Simulation summary

Measurements on Ni (Fm-3m) find a C12 of 147.3 GPa (fcc), a C44 of 118 GPa (fcc, single crystal), an ordered moment of 0.6 μB (fcc, for Ni, 0 K, neutron diffraction), a Poisson's ratio of 0.31 (fcc), a longitudinal speed of sound of 5608 m/s, or 5.608 km/s (293 K, unmagnetised, soft) and a transverse speed of sound of 3.13 km/s (polycrystal). According to r2SCAN, face-centered cubic nickel has an elastic constant C12 of 171.8 GPa, an elastic constant C44 of 147.6 GPa, a largest local spin magnetic moment μ_spin of 0.821 Bohr magnetons, a VRH Poisson's ratio of 0.286, a longitudinal sound speed in the polycrystalline material of 6.263 km s⁻¹ and a speed of sound (shear waves, polycrystal) of 3.430 km s⁻¹.